YVAl6 (space group Cmmm, #65) (Amm2-ordered, unlike-pair fraction 80%) was studied in PBEsol, where its volume equals 16.6 Å³/atom.
Within LDA, TiNiCu (space group I4mm) is found to have a density of states within about 0.2 eV of the Fermi level of 0.481 states/eV per atom and a mean Fermi velocity of 3.529 10⁵ m/s.
ordered Ge0.75Sn0.25 (space group P-4m2, #115) was studied in LDA (remark: doubtful), where its density of states within about 0.2 eV of the Fermi level equals 0.050 states/eV per atom.
MoSiC2 (space group P63mc, #186) (-1% (10-10) biaxial strain) was studied in PET-OMat-S (machine-learned potential), where its volume equals 11.5 Å³/atom.
Within r²SCAN, Hf3SnO8 (space group Amm2, #38) is found to have a hole mass (harmonic mean over directions) of 1.530 m_e.
CuAu-type NiPt was studied in LDA (VWN), where its net moment equals 0.51 μB/atom. Experiment gives Ni0.5Pt0.5 (alloy, Fm-3m) a saturation moment per atom of 0.22 μB (average moment per atom).
Within optB88-vdW, cesium sodium indium chloride (space group Fm-3m, #225) (+1.6% (001) biaxial strain) (remark: doubtful) is found to have a hole mass (harmonic mean over directions) of 1.683 m_e.
Within HSE06, titanic chloride (space group P2/c, #13) is found to have a calculated smallest direct gap of 3.743 eV.
Within PBE, hexagonal-diamond germanium (space group P63/mmc, #194) (-1% (0001) biaxial strain) (remark: without LO-TO splitting) is found to have a top optical phonon of 287 cm-1. Experiment gives unstrained Ge (4-layer polytype, P63/mmc) a highest zone-centre phonon of 299 cm⁻¹ (powder, Raman).
Within r²SCAN, Hf2Ti5IrSi8 (space group Pm, #6) is found to have a density of states within about 0.4 eV of the Fermi level of 0.449 states/eV per atom.
Within PBE+D3(BJ), CsRbSnI6 (space group F-43m, #216) (remark: doubtful) is found to have a shear modulus (Hill average) of 4.20 GPa, a Young's modulus (Hill average) of 11.36 GPa, an elastic constant C11 of 14.51 GPa, an elastic constant C12 of 11.90 GPa, an elastic constant C44 of 8.70 GPa and a Poisson's ratio (Hill average) of 0.352.
Within PBEsol, Co2PtNiSi4 (space group Pm, #6) (at 4.5 gigapascals) is found to have a longest distance from Si to its first shell of neighbours of 2.680 Å and a change in volume of -2.114 %.
HfTi7Si8 (space group Pm) was studied in r²SCAN, where its energy of formation equals -0.80 eV/atom.
titania (space group P6422, #181) ((0001) plane strained biaxially by -3%, remaining dimensions unchanged) was studied in PBEsol (remark: doubtful), where its hole mass (harmonic mean over directions) equals 1.938 m_e. In experiments on unstrained TiO2 (anatase, I41/amd), the hole mass is 0.8 m_e.
Within PBE, HfTiN2 (space group P4/mmm) (+2% biaxial strain in the (001) plane) is found to have a volume of 11.1 Å³/atom.
PtNi3Si4 (space group Pm, #6) ((001) plane strained biaxially by +1%, remaining dimensions unchanged) was studied in MACE-MPA-0 (machine-learned potential), where its energy relative to the unstrained cell equals 2.972 meV/atom and its mean in-plane stress, positive in tension equals 3.578 GPa.
Within PBEsol, ZrGe2N4 (space group R3m) (+1.5% uniaxial strain along [0001]) is found to have a mean electron mass of 0.14 m_e.
Within PBE, GaAl5N6 (space group R32, #155) is found to have a lattice constant a of 5.743 Å, a lattice constant c of 12.87 Å, a density of 3.911 g/cm³ and a mean distance to the nearest neighbour of 1.910 Å.
ordered HgS0.5Se0.5 (space group P3m1, #156) was studied in PBE, where its lattice constant a equals 4.337 Å, its lattice constant c equals 7.104 Å, its density equals 7.352 g/cm³ and its mean distance to the nearest neighbour equals 2.631 Å.
Within PBE, a 2D form of TiZrTaSe6 (constrained to the HfZrTaSe6 lattice) is found to have a mean distance to the nearest neighbour of 2.620 Å, a height between the outermost atoms of 3.147 Å and a mean distance from the Ti site to its 6 nearest neighbours of 2.609 Å.
A 2D form of hafnium disulphide (uniaxial strain εxx = +1%, x ∥ shortest lattice vector) was studied in PBE, where its mean distance to the nearest neighbour equals 2.553 Å, its height between the outermost atoms equals 2.877 Å, its shortest distance from Hf to its first shell of neighbours equals 2.553 Å, its longest distance from Hf to its first shell of neighbours equals 2.562 Å and its transverse strain in the plane equals -0.187 %.
HfSSe (space group C2/m, #12) was studied in optB88-vdW (remark: without LO-TO splitting), where its top optical phonon equals 307 cm-1.
Within PBE, ordered Mg0.5Zn0.5O (space group R-3m, #166) ([0001] axis strained uniaxially by +1.2%) is found to have a mean electron mass of 0.26 m_e.
Ba2CrMnO6 (space group P-3m1) (-1% biaxial strain in the (0001) plane) was studied in PBE, where its strain normal to the (0001) plane equals 0.298 %.
sodium tetrathioarsenate (space group I-43m, #217) was studied in revTPSS, where its volume equals 21.9 Å³/atom.
Within LDA, a 2D form of vanadium(IV) selenide (constrained to the VS2 lattice) is found to have a mean distance to the nearest neighbour of 2.415 Å, a height between the outermost atoms of 3.258 Å and a mean distance from the Se site to its 3 nearest neighbours of 2.415 Å.
Sn2GeSi3Sb8 (space group Pm, #6) was studied in PBEsol, where its mean distance from the Sb site to its first shell of neighbours equals 2.663 Å.
quartz (silicon dioxide) (space group P3221, #154) was studied in MACE-MPA-0 (machine-learned potential), where its energy relative to the C2221 structure equals 8.12 meV/atom.
Within BLYP, α-Ga4GeO8 (at 12 gigapascals) (remark: doubtful) is found to have a hole mass (harmonic mean over directions) of 3.321 m_e.
Within PBE, cuprite (dicopper oxide) (+2.4% (111) biaxial strain) (remark: without LO-TO splitting) is found to have a top optical phonon of 602 cm-1. As measured, unstrained Cu2O (cuprite, Pn-3m) has a highest zone-centre phonon of 605 cm⁻¹ (single crystal, infrared reflectance with Kramers-Kronig transformation).
Mg2CdHgTe4 (space group Cm) (+1% biaxial strain in the (010) plane) was studied in PBE, where its hole mass (harmonic mean over directions) equals 0.219 m_e, its energy relative to the unstrained cell equals 1.195 meV/atom and its mean in-plane stress, positive in tension equals 0.569 GPa.
Within PBE, Y3Si2F (space group P-4m2, #115) is found to have a calculated band gap of 0.00 eV.